Computed values

Compound, Symmetry, Case, Functional, Remark, Result, lab value
GeH3F, "P21/c, no. 14", -, rVV10, -, formation energy from the elements -0.56 eV per atom, -
ScGaAl2O6, "P-3m1, no. 164", -, PBEsol, -, average volume per atom 10.0 Å³/atom, -
AuGa2PSe2, "I-4m2, no. 119", -, PET-OMAD-S (machine-learned potential), -, average volume per atom 22.8 Å³/atom, -
TiVRh, "P2/c, no. 13", -, PET-OMAD-S (machine-learned potential), -, average volume per atom 14.0 Å³/atom, -
Pt2S2SeTe, "P21/m, no. 11", under 1 GPa pressure, rev-vdW-DF2, -, density of states within about 0.4 eV of the Fermi energy 0.294 states/eV per atom, -
BaPbTe2, P4/mmm, -, LDA, -, Hill-averaged shear modulus G_H 19.48 GPa; Young's modulus (Voigt–Reuss–Hill average) 50.34 GPa; C11 69.43 GPa; C12 44.17 GPa; C13 8.84 GPa, -
scandium monosilicide, "Pnma, no. 62", -, MACE-MPA-0 (machine-learned potential), -, Hill-averaged shear modulus G_H 70.26 GPa; Young's modulus (Voigt–Reuss–Hill average) 168.9 GPa; ν_H 0.202; polycrystalline P-wave velocity 7.479 km/s; polycrystalline shear wave velocity 4.571 km/s; Debye temperature from elastic constants 573.0 K, -
Mn3Pt5, P2/m, -, PBEsol, -, total magnetic moment per atom 0.00 μB/atom, -
Ti8NiZn3, "P4/mmm, no. 123", -, r²SCAN, -, a-axis lattice constant 2.997 Å; unit-cell edge length c 20.93 Å; density 5.635 g/cm^3; mean nearest-neighbour (NN) spacing 2.715 Å, -
Cd5Hg3S7Te, "Cm, no. 8", -, PBEsol, doubtful: the gap is so narrow that the bands may be inverted, m_e* 0.04 mₑ, -
YCoAlGa, "Cmc21, no. 36", -, LDA, doubtful: it includes the strain energy of another functional's geometry, formation energy from the elements -0.60 eV per atom, -
MgCd3Hf4N8, "C2, no. 5", -, PBEsol, -, formation energy from the elements -0.99 eV per atom, -
Co2PtCu, "Pmmm, no. 47", -, LDA, -, incompressibility 249 GPa, -
LuBiC3N6, "R3, no. 146", -, r²SCAN, -, strong-absorption onset (α = 10 μm⁻¹) 3.268 eV; reflectance R at λ = 589 nm 16.37 %; optical constant n at 589 nm 2.359; imaginary refractive index (589 nm) 0.000; optical constant n at 193 nm 1.580; imaginary refractive index (193 nm) 1.048, -
La2Ni2Au3, C2/m, -, LDA, -, density of states within about 0.2 eV of the Fermi energy 0.515 states/eV per atom, -
Zr3Ti3Sn2Ge, "P-62m, no. 189", -, optB88-vdW, -, calculated electronic band gap 0.00 eV, -
rhodium, "Fm-3m, no. 225", under uniaxial strain of -1.2% in the [111] direction, PBEsol, -, average volume per atom 13.4 Å³/atom, unstrained Rh (Fm-3m): volume 13.75 Å³/atom (diffraction)
Nb6Co7 μ phase, -, under 10 GPa pressure, r²SCAN, -, volume change -6.426 %, -
Al5P2AsSb2, "Imm2, no. 44", under 6 GPa pressure, TASK, -, m_h* (harmonic average over directions) 0.301 mₑ, -
Sr2PbSnO, "P4/mmm, no. 123", -, LAK, -, average volume per atom 27.7 Å³/atom, -
Cd5S3SeTe, "R3m, no. 160", under 8 GPa pressure, PBEsol, -, calculated electronic band gap 0.00 eV, -
V2FeCo, P4/mmm, -, PBEsol, -, "density 7.813 g/cm^3; mean nearest-neighbour (NN) spacing 2.457 Å; a-axis lattice constant 2.846 Å; unit-cell edge length c 5.687 Å; ⟨d_NN⟩ (V site, 8-fold coordination) 2.464 Å", -
barium iron tantalate, "P4/mmm, no. 123", -, mBEEF, "not the ground state; doubtful: the k-mesh, or the interpolation on it, may be too coarse", total magnetic moment per atom 0.47 μB/atom, -
Sc4ZrO, "C2/c, no. 15", -, r²SCAN, -, average volume per atom 20.0 Å³/atom, -